Simulation summary

Compound  Symmetry  Case  Functional  Remark  Result  lab value
PtMn2Ti  P4/mmm  moments alternating up-down-up-down  DFT (LDA)  -  largest local magnetic moment (spin contribution) 1.736 Bohr magnetons; ΔE vs. the calculation with initially parallel spins 2.293 meV per Mn atom  -
Al2Co2Y  I4/mmm  -  MACE-MPA-0 (machine-learned potential)  -  lowest optical phonon frequency at Γ (imaginary shown as negative) 131.9 1/cm  -
IrRh6Zn  P4/mmm  -  DFT-HSE06  -  elastic stiffness constant C44 176.0 GPa; Poisson's ratio (Hill) 0.264; polycrystalline longitudinal elastic wave velocity vl 5.939 km/s; polycrystalline transverse sound velocity 3.363 km/s; θD from elastic constants 466.7 K  -
V  Fm-3m  -  DFT (LDA)  -  DOS within ~0.2 eV of EF 1.672 states/eV per atom; average Fermi velocity 3.662 10⁵ m/s; energy relative to bcc 285.5 meV/atom  -
Cu2Gd2S5  P4_2/m  -  DFT-r2SCAN  -  net magnetization 1.52 Bohr magnetons per atom  -
Pt2MnSe6  C2/m  ferromagnetic (110) sheets with alternating magnetization  rev-vdW-DF2  -  atomic volume 22.0 Å³/atom  -
Pt2WMoNbSi6  P1  P1 ordering, 0% unlike pairs  DFT-r2SCAN  -  atomic volume 14.5 Å³/atom  -
MoLiRbO4  P31c  biaxially strained by +1% in the (0001) plane, cell otherwise fixed  HSE06+BSE  -  electron–hole binding energy of the lowest direct excitonic state 3.227 eV; energy of the first bright exciton 4.160 eV; n at 589 nm including e–h interaction 1.714  -
C26H12Br4FeO2S12  C2/c  -2% isotropic strain within the (001) plane  rVV10  -  DOS within ~0.4 eV of EF 0.118 states/eV per atom; DOS spin polarization near EF -40.10 %; largest local magnetic moment (spin contribution) 3.631 Bohr magnetons; total energy per atom referenced to zero strain 0.751 meV/atom; mean biaxial stress (tension positive) -0.393 GPa  -
MoW2Se6  P-6m2  under 1 GPa pressure  optB88-vdW  doubtful  electron band mass 0.61 m_e  -
ScNi2TaO6  R3  -  MGGAC  -  largest local magnetic moment (spin contribution) 1.655 Bohr magnetons  -
Ni3FeB4  Pmm2  -  DFT (LDA)  -  enthalpy of formation -0.36 eV/atom  -
Ga2Li2O3Te  C2  -  DFT-HSE06  -  electron band mass 0.35 m_e  -
C7H3F2P  P2_1/m  -  rVV10  -  bulk elastic modulus 10 GPa  -
NbYBa2O6  Fm-3m  +1% axial strain along [111] at fixed cross-section  DFT-PBEsol  -  calculated electronic band gap 2.99 eV  unstrained NbYBa2O6 (Fm-3m): band gap 3.8 eV (powder, diffuse reflectance)
PtGaV6  Pm-3  -  DFT-r2SCAN  -  enthalpy of formation -0.38 eV/atom  -
C6H7NTe3  P2_1/m  -  r²SCAN+D3(BJ)  -  calculated smallest valence-to-conduction band gap at the same k-point 0.315 eV  -
LaPtGe2Si  I4mm  -  DFT-r2SCAN  -  atomic volume 19.6 Å³/atom  -
WCo  Pmma  -  WC  -  atomic volume 12.8 Å³/atom  -
TaFeBa2O6  P4/mmm  -1.6% isotropic strain within the (001) plane  DFT-PBEsol  not the ground state  DOS within ~0.2 eV of EF 0.221 states/eV per atom; DOS spin polarization near EF -51.45 %; largest local magnetic moment (spin contribution) 3.196 Bohr magnetons; total energy per atom referenced to zero strain 7.562 meV/atom; mean biaxial stress (tension positive) -5.587 GPa  -
CuRhCe2Ge4  Amm2  -  DFT-PBEsol  doubtful  DOS within ~0.2 eV of EF 1.805 states/eV per atom; DOS spin polarization near EF 13.37 %  -
Cs3AsO2S2  Imm2  -  DFT (LDA)  -  calculated smallest valence-to-conduction band gap at the same k-point 2.687 eV  -
Sn2NbS2Se4  C2/m  -  r²SCAN+rVV10  -  atomic volume 24.4 Å³/atom  -
AlFeMn2V2  Cmcm  -  DFT-r2SCAN  doubtful  net magnetization 0.46 Bohr magnetons per atom  -
HfCdN2  P3m1  at the lattice parameters of ZnHfN2  vdW-DF-C09  -  calculated electronic band gap 1.88 eV  -
ScLiK2Br6  I4/m  biaxially strained by +1.5% in the (001) plane, cell otherwise fixed  DFT-HSE06  -  average nearest-neighbor distance ⟨dNN⟩ 2.829 angstrom; minimum first-shell coordination distance d_min of Br 2.660 angstrom; longest Br–neighbour distance in the first coordination sphere 2.850 angstrom  -
CuBSSe  Cc  under 12 GPa pressure  DFT-HSE06  -  calculated smallest valence-to-conduction band gap at the same k-point 2.095 eV; harmonic mean of the directional hole effective masses 0.352 m_e  -
PtVSe3Te  Cm  -  HSE06+D3(BJ)  -  calculated electronic band gap 0.00 eV  -
Ga3Al4BN8  P3m1  -  PET-OMat-S (machine-learned potential)  -  lowest optical phonon frequency at Γ (imaginary shown as negative) 65.12 1/cm  -
Ag2LiPCl6  R3  -2% isotropic strain within the (0001) plane  r²SCAN+D3(BJ)  -  total energy per atom referenced to zero strain 1.800 meV/atom; mean biaxial stress (tension positive) -0.397 GPa  -
Ca5Au4Ga  P4/mmm  -  DFT-r2SCAN  doubtful  DOS within ~0.2 eV of EF 0.644 states/eV per atom  -
WNb2S2Se2Te2  P3m1  -  r²SCAN+rVV10  -  atomic volume 22.9 Å³/atom  -